DFT results

MACE-MPA-0 (machine-learned potential) gives VS2 in P42/mnm a cell volume per atom of 17 Å³ per atom.
PW91 predicts that Pt has a cell volume per atom of 16 Å³ per atom. Measurements on it find a volume of 15.08 Å³/atom (diffraction).
PBEsol predicts that rhombohedral Na2Nb3S6 in R32, #155 (+2% [0001] uniaxial strain) has a cell volume per atom of 19 Å³ per atom.
PBE+D3(BJ) gives TiPtS2Se2 in P2/m a cell volume per atom of 20 Å³ per atom.
PBEsol predicts that 2H-ZnS (starting prototype: wurtzite) has a cell volume per atom of 19 Å³ per atom. When it is measured, the volume is 19.81 Å³/atom (diffraction).
PBE gives WS3 in Pm-3m a cell volume per atom of 26 Å³ per atom.
optB88-vdW gives B-V2O5 a cell volume per atom of 10 Å³ per atom. In experiments on V2O5 (Pmmn), the volume is 12.80 Å³/atom (292 K, diffraction).
WC gives Sr2OI2 in Cmmm a cell volume per atom of 29 Å³ per atom. Experiment gives Sr2OI2 (Ibam) a volume of 31.09 Å³/atom (173 K, diffraction).
PBEsol gives orthorhombic SnGeSi2O8 in Imm2, #44 ((001) plane strained biaxially by +1%) a cell volume per atom of 9 Å³ per atom.
PBEsol predicts that Ba2CuS3 in P-6 has a cell volume per atom of 33 Å³ per atom.
PET-OMat-S (machine-learned potential) gives orthorhombic ZnBiS in Pnma, #62 a cell volume per atom of 28 Å³ per atom.
PBE gives Mg3SeTe2 in P-6m2 a cell volume per atom of 25 Å³ per atom.
PBE predicts that rhombohedral InCu2BiSb2 in R3m, #160 has a cell volume per atom of 24 Å³ per atom.
PET-OMat-S+D3(BJ) (machine-learned potential) gives trigonal ordered In0.25Ga0.75Se in P3m1, #156 a cell volume per atom of 26 Å³ per atom.
PBE gives GeSn2N4 in P21/m (+1% biaxial strain in the (001) plane) a cell volume per atom of 16 Å³ per atom.
PW91 gives hexagonal LiIO3 ((0001) plane strained biaxially by -1%) a cell volume per atom of 13 Å³ per atom. As measured, unstrained LiIO3 (P63) has a volume of 13.44 Å³/atom (diffraction).